Comparing methods with experiment: volume

C11H9ClN2 (P-1): calculated: r2SCAN+rVV10 9.81 Å³/atom | expt.: 10.29 Å³/atom (119 K, diffraction)
delafossite CuGaO2 (R-3m): calculated: BLYP 11.79 Å³/atom; PBE0 10.98 Å³/atom; HSE06 hybrid DFT 10.98 Å³/atom; PBEsol+D3 10.82 Å³/atom; PET-MAD-S 1.6 (machine-learned potential) 10.9 Å³/atom; optB86b-vdW 11.15 Å³/atom; DFT-LDA 10.66 Å³/atom; N12 10.87 Å³/atom | expt.: 11.32 Å³/atom (diffraction)
CsB3O5 (P212121): calculated: GGA-PBEsol 13.62 Å³/atom; r2SCAN+D3 13.27 Å³/atom; optB86b-vdW 13.39 Å³/atom; PBE0 14.02 Å³/atom; HSE06 hybrid DFT 14.04 Å³/atom; vdW-DF3-opt2 13.31 Å³/atom; DFT-LDA 12.74 Å³/atom; r2SCAN meta-GGA 13.67 Å³/atom | expt.: 13.49 Å³/atom (diffraction); 13.35 Å³/atom (diffraction)
NaC3O3N3H3Cl (P63/mmc): calculated: r2SCAN meta-GGA 11.57 Å³/atom | expt.: 11.62 Å³/atom (298 K, diffraction)
SrZnO2 (Pnma): calculated: HSE06 hybrid DFT 13.8 Å³/atom; PBE0 13.79 Å³/atom; r2SCAN meta-GGA 13.75 Å³/atom; PET-MAD-S 1.6+D3(BJ) (machine-learned potential) 13.53 Å³/atom; GGA-PBE 14.2 Å³/atom; MACE-MPA-0 (machine-learned potential) 14.28 Å³/atom; GGA-PBEsol 13.52 Å³/atom; DFT-LDA 12.59 Å³/atom | expt.: 13.90 Å³/atom (diffraction)
C2H8N4O4Se (P-1): calculated: r2SCAN+rVV10 9.26 Å³/atom | expt.: 9.86 Å³/atom (293 K, diffraction)
SmCd (Pm-3m): calculated: SevenNet-l3i5 (machine-learned potential) 27.93 Å³/atom; GGA-PBE 29.77 Å³/atom | expt.: 26.81 Å³/atom (diffraction); 27.44 Å³/atom (diffraction)
TaTc (Pm-3m): calculated: r2SCAN meta-GGA 15.94 Å³/atom; GGA-PBE 16.16 Å³/atom; r2SCAN+rVV10 15.82 Å³/atom | expt.: 15.96 Å³/atom (diffraction)
gersdorffite-P213 (NiAsS): calculated: r2SCAN meta-GGA 15.24 Å³/atom; PET-OMAD-S (machine-learned potential) 14.76 Å³/atom; GGA-PBEsol 14.72 Å³/atom; DFT-LDA 14.35 Å³/atom; GGA-PBE 15.46 Å³/atom | expt.: 15.28 Å³/atom (diffraction)
C7H7ClCoN2O4 (C2/c): calculated: r2SCAN+rVV10 10.09 Å³/atom | expt.: 10.48 Å³/atom (295 K, diffraction)
Hf3Nb2Ga3 (P63/mcm): calculated: DFT-LDA 17.49 Å³/atom; PET-OMat-S (machine-learned potential) 18.7 Å³/atom; r2SCAN meta-GGA 18.36 Å³/atom; GGA-PBE 18.62 Å³/atom | expt.: 18.30 Å³/atom (diffraction)
B1 KH: calculated: HSE06 hybrid DFT 22.81 Å³/atom; r2SCAN+D4 22.26 Å³/atom; GGA-PBE 23.09 Å³/atom; PBE0 22.82 Å³/atom; WC 22.19 Å³/atom; SevenNet-0 (machine-learned potential) 22.96 Å³/atom; r2SCAN0 22.52 Å³/atom; r2SCAN meta-GGA 22.64 Å³/atom | expt.: 23.15 Å³/atom (diffraction)